First-principles data

DD-r2SCANH with spin-orbit coupling gives Ca5(AsO4)3Cl (P63) an excess of the least direct gap over the band gap by DD-r2SCANH of 0.00 eV.
RPBE gives the (10-11) surface of BaPdAs (P-6m2) an adsorption energy of H by RPBE of -0.12 eV, an adsorption energy of O by RPBE of -0.15 eV and an adsorption energy of H less that of O by RPBE of 0.04 eV.
When RbAgSe4 (P212121) is measured, the band gap is 1.58 eV (optical diffuse reflectance). r2SCAN+rVV10 predicts that the rubidium silver selenide RbAgSe4 (P2_12_12_1, orthorhombic) has a calculated band gap of 1.36 eV.
r²SCAN predicts that Nd3SbO7 (Cmcm) (remark: 4f moments left out) has a net moment of 0.00 μB/atom.
the study of adsorption in HSE06+D4 (starting from r2SCAN's structures) gives a (210) slab of magnesium zinc oxide MgZn3O4 (Pmn2_1, orthorhombic) (slab: large) an adsorption energy of CO by HSE06+D4 of -0.60 eV.
r²SCAN predicts that a (310) slab of CsCl-type TiOs has a surface energy of 3.49 J/m2.
r2SCAN+rVV10 predicts that K3SbSe3 (P213) has a shear modulus of 10 GPa and a Young's modulus of 24 GPa.
r²SCAN gives the strontium niobium oxide SrNb2O4 (Pmmn, orthorhombic) (no spin) an energy of formation of -2.89 eV/atom.
r²SCAN predicts that La15YSi24O72 (P1, triclinic) has a volume of 14.4 Å³/atom.
r2SCANh gives Cu16In8Al7SbSe16S16 (P1, triclinic) (no spin) a volume of 21.6 Å³/atom.
r²SCAN predicts that the Gd-Ga compound GdGa3 (P6_3/mmc, hexagonal) has a shear modulus of 48 GPa and a Young's modulus of 119 GPa.
GGA-PBEsol predicts that the zirconium gallium carbide Zr3GaC2 (P6_3/mmc, hexagonal) has an energy of formation of -0.86 eV/atom.